Within HSE06, Li2TaBiO6 (R3) (+4.5% shear strain between [0001] and [11-20]) is found to have a calculated band gap of 2.89 eV.

PtFe5Mn2 (P4mm) was studied in PBEsol+DMFT, where its calculated band gap equals 0.00 eV.

N (P42/mnm) was studied in rev-vdW-DF2, where its calculated band gap equals 6.74 eV. Measurements on N2 (Pa-3) find an optical gap of 8.5 eV (film, 6 K, VUV absorption).

Within r²SCAN, CoRu8Nb2Ta (Cm) is found to have a calculated band gap of 0.00 eV.

tetragonal CHN was studied in HSE06+D3, where its calculated band gap equals 8.32 eV.

Zn3CdO4 (R-3m) was studied in HSE06, where its calculated band gap equals 1.90 eV. Experiment gives Zn3CdO4 (alloy, P63mc) a band gap of 2.46 eV (film, near-band-edge luminescence).

AlGd2SmN (P4/mmm) was studied in HSE06, where its calculated band gap equals 0.00 eV.

Within PBEsol+D3(BJ), SnCs2Cl6 (I4/mmm) (started as P21/c) is found to have a calculated band gap of 2.62 eV. Experimentally, SnCs2Cl6 (vacancy-ordered double perovskite, Fm-3m) has a band gap of 3.9 eV.

Mn2CuIn (F-43m) was studied in MVS, where its calculated band gap equals 0.00 eV.

Within HSE06, CaIn2SrCl6 (R3) is found to have a calculated band gap of 4.68 eV.

Ga2In2ScN5 (Immm) was studied in HSE06, where its calculated band gap equals 2.10 eV.

Ga2CoHf6 (P-62m) (at 8 GPa) was studied in TPSS, where its calculated band gap equals 0.00 eV.